{"compound": "SrAu3Ga2", "space_group": "P6/mmm", "method": "r2SCAN meta-GGA", "remark": "doubtful", "DOS within ~0.4 eV of EF [states/eV per atom]": 0.415}
{"compound": "Ca2Ni4ZnP3", "space_group": "P-4m2", "system": "neutral calcium vacancy defect (VCa), 30-atom cell, μi = μi(pure element)", "method": "rev-vdW-DF2", "remark": "doubtful: it includes the strain energy of another functional's geometry", "formation energy [eV]": 3.37}
{"compound": "Pb2CdI6", "space_group": "P-31m", "system": "ultrathin sheet, 1-layer", "method": "r2SCAN+D3(BJ)", "ionisation energy [eV]": 6.53}
{"compound": "Zr2TaSe2S3Te", "space_group": "Cm", "method": "rev-vdW-DF2", "remark": "doubtful: it includes the strain energy of another functional's geometry", "mixing enthalpy with respect to Cm Zr2TaSe5Te and Cm Zr2TaS5Te [meV atom⁻¹]": -4.029}
{"compound": "Ta3NbC5", "space_group": "Cm", "method": "r2SCAN meta-GGA", "cell volume per atom [A^3/atom]": 12.1}
{"compound": "RhCo2", "space_group": "P4/nmm", "method": "GGA-PBEsol", "formation energy from the elements [eV per atom]": 0.07}
{"compound": "alpha-cristobalite SiO2", "system": "iron at the silicon position (FeSi), dopant: Fe, 6.25%", "method": "r2SCAN meta-GGA", "computed largest energy gap near the Fermi level [eV]": 2.532, "computed occupied-unoccupied gap [eV]": 0.946, "experiment": "undoped SiO2 (phase not stated): band gap = 9.0 eV (indirect)"}
{"compound": "Cd3Zn5O8", "space_group": "P3m1", "method": "HISS", "computed largest energy gap near the Fermi level [eV]": 1.886, "computed occupied-unoccupied gap [eV]": 1.886}
{"compound": "HfTi2GeO8", "space_group": "Pm", "system": "neutral oxygen vacancy defect (VO) (site 7 of 8), 24-atom host supercell", "method": "GW (G₀W₀@r2SCAN)", "computed largest energy gap near the Fermi level [eV]": 2.925, "computed occupied-unoccupied gap [eV]": 2.355}
{"compound": "Ti3Fe5RuSiGe2", "space_group": "Cm", "method": "HSE06 hybrid DFT", "G_VRH [GPa]": 168.6, "E_VRH [GPa]": 412.5, "mixing enthalpy with respect to Imm2 Ti3Fe5RuSi3 and Imm2 Ti3Fe5RuGe3 [meV atom⁻¹]": 1.689, "Voigt-Reuss-Hill Poisson ratio ν_VRH": 0.223, "vL (polycrystal) [km s⁻¹]": 7.626, "transverse wave speed cT in a polycrystalline solid [km s⁻¹]": 4.551}
{"compound": "Fe3Co3Ni2", "space_group": "Fmmm", "method": "GGA-PBEsol", "lattice constant a [Å]": 6.929, "unit-cell parameter b [Å]": 7.018, "c-axis lattice parameter [Å]": 7.045, "crystallographic density Dx [g/cm^3]": 8.952, "mean NN distance [Å]": 2.466, "average distance from Ni to its 12 nearest neighbors [Å]": 2.474}
{"compound": "Ag2ZnAlF7", "space_group": "Imma", "system": "mercury at the silver position (HgAg) (8-fold site), 1/8 substitution", "method": "GGA-PBEsol", "computed largest energy gap near the Fermi level [eV]": 1.159, "computed occupied-unoccupied gap [eV]": 0.000}
{"compound": "1T-SiTe2", "system": "nickel at the silicon position (NiSi), 1/9 substitution", "method": "rev-vdW-DF2", "remark": "doubtful", "DOS within ~0.4 eV of EF [states/eV per atom]": 0.408}
{"compound": "zinc-blende ScN", "space_group": "F-43m", "method": "HSE06 hybrid DFT", "incompressibility [GPa]": 152, "experiment": "ScN (Fm-3m): bulk modulus = 221 GPa (powder, synchrotron XRD in a diamond anvil cell to 53.9 GPa)"}
{"compound": "Ni8InSn2", "space_group": "Immm", "system": "neutral indium antisite on the tin site (InSn), 33-atom host supercell", "method": "r2SCAN-L", "DOS within ~0.4 eV of EF [states/eV per atom]": 0.953}
{"compound": "RuPt2", "space_group": "I4/mmm", "system": "neutral ruthenium vacancy defect (VRu), 27-atom host supercell", "method": "HISS", "DOS within ~0.4 eV of EF [states/eV per atom]": 0.744}
{"compound": "Zr5Co2Ga", "space_group": "I4/mcm", "method": "r2SCAN+SOC", "DOS within ~0.4 eV of EF [states/eV per atom]": 0.997}
{"compound": "Zn3Mo2O9", "space_group": "P21/m", "system": "Cd substituting for Mo (site 2 of 2), 1 in 4", "method": "r2SCAN+rVV10", "net spin magnetisation per cell [μB]": 4, "largest local magnetic moment (spin contribution) [μB]": 0.866}
{"compound": "Mg3RuO6", "space_group": "R-3", "system": "osmium at the ruthenium position (OsRu) (site 2 of 2), 1/4 substitution", "method": "r2SCAN+rVV10", "remark": "doubtful: it includes the strain energy of another functional's geometry", "substitution energy [eV]": -1.82}
{"compound": "SrRhZnIn", "space_group": "R3m", "method": "HSE06 hybrid DFT", "remark": "doubtful: it includes the strain energy of another functional's geometry", "formation energy from the elements [eV per atom]": -0.44}
{"compound": "Li3Tl2Br5", "space_group": "C2/m", "system": "(0 1 0) slab, film 6.3 angstroms in thickness", "method": "HSE06 hybrid DFT", "E_vac − E_CBM [eV]": 2.64}
{"compound": "ordered PbSnS1.75Se0.25", "space_group": "Pm", "system": "neutral lead vacancy defect (VPb) (site 2 of 4), 32-atom host supercell", "method": "GGA-PBEsol", "average nearest-neighbor outward relaxation at the defect site [Å]": 0.102, "maximum host-atom displacement [Å]": 0.153}
{"compound": "W2Fe3P", "space_group": "P63/mmc", "method": "GGA-PBEsol", "lattice constant a [Å]": 4.717, "c-axis lattice parameter [Å]": 7.272}
{"compound": "Ta2MnRu", "space_group": "P4/mmm", "system": "(1 1 0) slab, film 6.5 angstroms in thickness", "method": "LDA (VWN)", "remark": "doubtful: it includes the strain energy of another functional's geometry", "surface energy per unit area [J m⁻²]": 2.91}